First-principles data

At the r²SCAN level, ZnS2O5 in Pbcn shows a cell volume per atom of 12.5 Å³ per atom.
According to PBEsol, Ti2LaKO6 in P4/mmm (remark: without LO-TO splitting) has a highest-frequency Γ mode without LO–TO splitting of 737 cm⁻¹.
According to PBEsol, Al2Ni3Mn in P4/mmm has a density of states N(E) averaged over approximately EF ± 0.4 eV of 0.582 states/eV per atom, a spin polarisation of the electronic states near the Fermi level of -18.41 % and a maximum spin magnetic moment on a single atom of 3.382 Bohr magnetons.
At the PBEsol level, Ti3VSi2Ge2 in Pm (-1.2% equibiaxial strain in (010)) shows a density of states N(E) averaged over approximately EF ± 0.2 eV of 0.527 states/eV per atom, an E_strain of 3.498 meV atom⁻¹ and an average in-plane stress (tensile positive) of -3.215 GPa.
At the HSE06 level, a sheet of Zr2VSe6 shows a net spin moment of 0.16 μB/atom.
According to PBE, GePbC2 in R3m has a crystallographic density Dx of 6.958 g/cm^3, a mean NN distance of 1.854 Å, a lattice constant a of 3.350 Å, a lattice constant c of 22.39 Å and an average nearest-neighbor distance at the 3-coordinate Pb site of 2.589 Å.
At the r²SCAN level, InGa3TeSe3 in P3m1 (+2% biaxial strain in the (0001) plane) shows a calculated Eg of 0.21 eV.
At the PBEsol level, NiCoFe in Amm2 (-3% equibiaxial strain in (001)) shows a longest Ni–X distance (X = first-shell neighbor) of 2.568 Å and a perpendicular strain ε⊥ along the (001) normal of 3.000 %.
According to PBEsol, YScInN3 in P3m1 (-3% uniaxial strain along [0001]) has an effective mass of electrons of 0.48 m₀.
At the LDA (VWN) level, 2H-GeC (starting prototype: wurtzite) (remark: doubtful: it includes the strain energy of another functional's geometry) shows an energy relative to the P3m1 phase of 2.60 meV atom⁻¹.
According to PBEsol, NiAs-type MoN in P6_3/mmc (-0.5% equibiaxial strain in (0001)) has a density of states N(E) averaged over approximately EF ± 0.2 eV of 0.464 states/eV per atom, an average Fermi velocity of 7.017 10⁵ m/s, an E_strain of 1.056 meV atom⁻¹ and an average in-plane stress (tensile positive) of -3.501 GPa.
According to GLLB-SC, PbF2 in P41212 has a calculated smallest valence-to-conduction band gap at the same k-point of 7.014 eV. Experiment gives PbF2 (Fm-3m) a band gap of 5.84 eV (298 K, reflectance).